Calculated properties

Formula; Space group; System; Functional; V/N [Å3/atom]; experiment
MgZn4Se3Te2; R3m; -; r2SCAN+rVV10; 26; -
Mg3Au2In intermetallic; P4/mmm; -; DFT (PBEsol); 19; -
MgHg4STe4; I-4m2; at 3 GPa; hybrid DFT (HSE06); 31; -
Sc5Ni3; P4/mmm; -; vdW-DF3-opt2; 18; -
half-Heusler TiPtGe; F-43m; at 12 GPa; DFT (r2SCAN); 16; -
MoPd intermetallic; Pmma; -; DFT (PBEsol); 15; -
HfGaAl2; P4/mmm; -; revTPSS; 16; -
PdCd2Au intermetallic; Fmmm; -; DFT (r2SCAN); 18; -
Nb2Ti3Mn intermetallic; R-3m; -; DFT (PBEsol); 16; -
Mg2GeO4; Fd-3m; -; WC; 10; volume 10.01 Å³/atom (diffraction)
Sr2PdAlGa2; P-6m2; -; DFT (PBEsol); 25; -
Ag2GeS3; Cc; (010) biaxial strain, ε = -0.5%; DFT (r2SCAN); 22; unstrained Ag2GeS3 (Cmc21): volume 22.06 Å³/atom (diffraction)
Cu2Al3 intermetallic; P-3m1; -; SCAN; 14; -
rubidium phosphide RbP3; I4/mcm; -; r2SCAN+D3(BJ)-ATM; 33; -
NiAg3; I4/mmm; -; hybrid DFT (HSE06); 16; -
MgTl2SiSe4; I-42m; (001) biaxial strain, ε = -1%; SCAN; 26; -
Ta2NbAsP2; Amm2; uniaxial strain ε = -3% along [001]; DFT (LDA); 16; -
MnCu4In intermetallic; F-43m; uniaxial strain ε = +3% along [110]; DFT (r2SCAN); 14; -
lanthanum scandium oxide LaScO2; R-3m; -; SevenNet-l3i5 (machine-learned potential); 20; -
YScO4; Cm; at 3 GPa; hybrid DFT (HSE06); 11; -
hafnium gallium nitride Hf2GaN; R3m; under an applied pressure of 2.5 GPa; SCAN; 15; -
sodium lithium gold iodide NaLi2AuI4; I-42m; -; DFT (PBEsol); 35; -
cobalt aluminum silicide Co3Al2Si; P4/mmm; -; SevenNet-0 (machine-learned potential); 11; -
Mg2Y2LuIn intermetallic; P-3m1; (0001) biaxial strain, ε = +0.75%; r2SCAN+SOC; 27; -